Simulation summary

NaLiZn2I6 in Cm
functional: r2SCAN+D3(BJ)
volume: 34.2 Å³ per atom

Au2BrI in P-421m
functional: rVV10
volume: 30.5 Å³ per atom

Hg2Ge2P3As in C2, monoclinic
functional: LDA
volume: 22.2 Å³ per atom

Ge4AsP3 in I4mm, tetragonal, external pressure of 6 GPa
functional: vdW-DF3-opt1
volume: 17.3 Å³ per atom

BaCa3Te4 in Pm-3m
functional: PBEsol+D3
volume: 33.7 Å³ per atom

MgZnSn in P63mc
functional: PET-MAD-S 1.6 (machine-learned potential)
volume: 21.0 Å³ per atom

Na2Ca2SbBi in P4mm, tetragonal
functional: SevenNet-0 (machine-learned potential)
volume: 35.3 Å³ per atom

CaBr2 in Fm-3m
functional: PBEsol
volume: 29.1 Å³ per atom
experiment: CaBr2 (Pnnm): volume = 32.74 Å³/atom (diffraction)

AlCoB in P4/nmm, tetragonal
functional: LDA
volume: 9.8 Å³ per atom

ZrTiVS6 in Cm, monoclinic
functional: r2SCAN+D3(BJ)
volume: 19.9 Å³ per atom

TaNiSb in P63/mmc, hexagonal
functional: PBEsol
volume: 15.9 Å³ per atom

Zr4P2SeS3 in Pm, monoclinic
functional: rVV10
volume: 21.7 Å³ per atom

Ca2PtAu5Al4 in Cmmm, orthorhombic
functional: HSE06
volume: 19.2 Å³ per atom

MgZnPoTe in Cc
functional: PET-MAD-S 1.6 (machine-learned potential)
volume: 32.5 Å³ per atom

Cs3TeO4F in P-43m, cubic
functional: r2SCAN
volume: 26.2 Å³ per atom

Pb4Ge3Sn in R3m
functional: r2SCAN
volume: 33.5 Å³ per atom